Calculated properties

A15 V₃Sb (Pm3̄n) by GGA-PBEsol -> volume 14.4 Å³/atom; vs lab value: volume = 15.07 Å³/atom (diffraction)
hexagonal Ga₂CuAuO₄ (P6̄m2) by DD-PBE0 -> computed band gap 1.42 eV
α-FeBiO₃, ε_[0001] = -1%, uniaxial by r²SCAN -> volume 12.4 Å³/atom; vs lab value: unstrained FeBiO3 (R3c): volume = 12.47 Å³/atom (295 K, diffraction)
rhombohedral NbB₃ (R3̄m) by RPA@r2SCAN -> energy of formation -0.39 eV/atom
orthorhombic RuMnCo₂Sc₂Ge₄ (C222) by MACE-MPA-0 (machine-learned potential) (remark: not the ground state) -> shear modulus (Hill average) 43.06 GPa, Young's modulus (Hill average) 114.7 GPa, Poisson's ratio (Hill average) 0.332, longitudinal speed of sound in a polycrystal 4.976 km/s, transverse speed of sound in a polycrystal 2.497 km/s, elastic Debye temperature 332.8 K
orthorhombic InZnZr₂ (Cmmm) by HSE06 -> density of states within about 0.2 eV of the Fermi level 0.562 states/eV per atom, mean Fermi velocity 4.034 10⁵ m/s
monoclinic GaBrI₂ (C2/m) by r2SCAN+D3(BJ) -> energy of formation -0.92 eV/atom
orthorhombic HgCd₂S₂Te (Imm2) by HSE06 -> lattice constant a 4.334 Å, lattice constant b 12.98 Å, lattice constant c 6.091 Å, density 5.983 g/cm³, mean distance to the nearest neighbour 2.599 Å, shortest distance from Hg to its first shell of neighbours 2.583 Å
cubic PtCoSi (F4̄3m) by r²SCAN (remark: without LO-TO splitting) -> top optical phonon 388 cm-1
tetragonal PtBaRb₂O₄ (I4̄m2) by r2SCAN+D3(BJ)-ATM -> volume 18.4 Å³/atom
rhombohedral NbAg₃SeTe₃ (R3m) by HLE17 -> hole mass (harmonic mean over directions) 0.467 m_e
cubic Si (Ia3̄), -1% (001) biaxial strain by SCC-DFTB (tight binding) -> volume 18.2 Å³/atom; vs lab value: unstrained Si (Ia-3): volume = 18.26 Å³/atom (diffraction)
rhombohedral LaNaSSe (R3m) by EV93 -> mean electron mass 0.85 m_e
monoclinic SnHgK₂SSe₃ (Cm) by PET-OMAD-S (machine-learned potential) (remark: without LO-TO splitting) -> top optical phonon 302 cm-1
CaZnGeH (P4/nmm), on the lattice of CaNiGeH by rev-vdW-DF2 -> density of states within about 0.2 eV of the Fermi level 0.255 states/eV per atom
LaB2C2 (I4/mcm) by r²SCAN -> volume 11.6 Å³/atom; vs lab value: LaB2C2 (P4/mbm): volume = 11.55 Å³/atom (diffraction)